Calculated properties

At the DFT (LDA) level, Ti3Pt2PdZn2Al (010) (Amm2) (12.8 Å film) shows a calculated band gap of 0.0 eV. According to DFT (LDA), the (001) surface of Ni8ZnSi2 (Immm) (10.6 Å film) (remark: doubtful: it includes the strain energy of another functional's geometry) has a surface energy of 2.8 J/m2. At the DFT (LDA) level, substitutional arsenic on the aluminum site (next to 9 Al and 3 Mn) in Mn5Al8 (R3m) (1 in 16) (remark: doubtful: the smearing may have much effect on the result) shows a net spin moment of the cell of 0.017 μB and a largest spin moment on one atom of 0.006 μB. At the HSE12s level, ZrPd4Zn5 (110) (P4/mmm) (4.3 Å film) (remark: doubtful) shows a density of states within about 0.2 eV of the Fermi level of 0.505 states/eV per atom. According to optPBE-vdW, the (110) surface of BaLa2Zn3 (P4/mmm) (10.7 Å film) has a calculated band gap of 0.0 eV. At the hybrid DFT (HSE06) level, LiPoO2Br (P21/m) shows a calculated smallest direct gap of 4.468 eV. At the PET-OMAD-S (machine-learned potential) level, Pt2Cu3 (P42/m) shows a bulk modulus of 192 GPa. At the PBEsol+DMFT level, a (110) film of IrCoCuAl (about 8 Å thick, with Ga for the outermost Al) shows a largest lasting moment of a d shell in the paramagnet of 1.467 μB, a largest instantaneous moment of a d shell of 1.790 μB and a mass enhancement of the quasiparticles of 2.756. At the DFT (PBEsol) level, a neutral silicon vacancy (next to 4 Co, 2 Ge and 2 Ni) in Co2Ni2GeSi3 (Pm) (32-atom cell) shows a density of states within about 0.4 eV of the Fermi level of 0.467 states/eV per atom. According to r2SCAN+SOC, ordered Ta3W0.5Mo0.5 (I4/mmm) has a density of states within about 0.4 eV of the Fermi level of 1.060 states/eV per atom. According to r2SCAN+SOC, Y3CuGa2Al3 (P31m) has a density of states within about 0.4 eV of the Fermi level of 0.380 states/eV per atom. According to PET-MAD-S 1.6 (machine-learned potential), Ba2H2Br3Cl (Pm) has a transverse speed of sound in a polycrystal of 1.623 km/s and an elastic Debye temperature of 178.3 K. According to hybrid DFT (HSE06), VW8 (110) (I4/mmm) (19.9 Å film) (remark: doubtful: it includes the strain energy of another functional's geometry) has a surface energy of 3.7 J/m2. According to DFT (r2SCAN), a neutral niobium vacancy (next to 5 Nb and 3 Rh) in Nb4Rh (R-3m) (35-atom cell, Nb-rich) has a formation energy of 2.5 eV. Experiment gives LaCuS2 (P21/c) a volume of 20.70 Å³/atom (diffraction). According to MACE-MPA-0 (machine-learned potential), LaCuS2 (P3m1) has a volume of 23 Å³/atom. According to DFT (PBEsol), IrInO4 (001) (P2/c) (7.9 Å film) has a work function of 5.8 eV. According to DFT (r2SCAN), MnFe2Co8Ni (Cmm2) has a net magnetic moment of 2.0 μB/atom. According to hybrid DFT (HSE06), Pd6AgZn2 (010) (Fmmm) (10.9 Å film) (remark: doubtful: it includes the strain energy of another functional's geometry) has a surface energy of 1.4 J/m2. In the lab, undoped Zn2SiO4 (willemite, R-3) shows a band gap of 5.4 eV. At the DD-RSH-CAM level, substitutional nickel on the zinc site in Zn2SiO4-II (1 in 8) shows a calculated widest gap near the Fermi level of 6.840 eV, a calculated gap between filled and empty levels of 6.840 eV, a net spin moment of the cell of 2 μB and a largest spin moment on one atom of 1.848 μB. As measured, Sr2IrO4 (I41/acd) has a volume of 13.89 Å³/atom (diffraction). At the MACE-MPA-0 (machine-learned potential) level, Sr2IrO4 (I4/mmm) shows a volume of 14 Å³/atom. According to SevenNet-0 (machine-learned potential), substitutional lead on the silver site in YbAgSe2 (P212121) (1 in 8) has a substitution energy of -1.1 eV. At the hybrid DFT (HSE06) level, substitutional titanium on the calcium site in Sr5Ca (Pmmn) (1 in 4) shows a largest spin moment on one atom of 1.917 μB. According to MS-B86bl, the (10-10) surface of Zn3S2Se (P31m) (17.3 Å film) (remark: doubtful: it includes the strain energy of another functional's geometry) has a surface energy of 0.2 J/m2. According to r2SCAN+D3(BJ), a freestanding sheet of TiSn3S2Se6 (Cm) (2 layers) (remark: doubtful) has an ionization energy of 6.2 eV.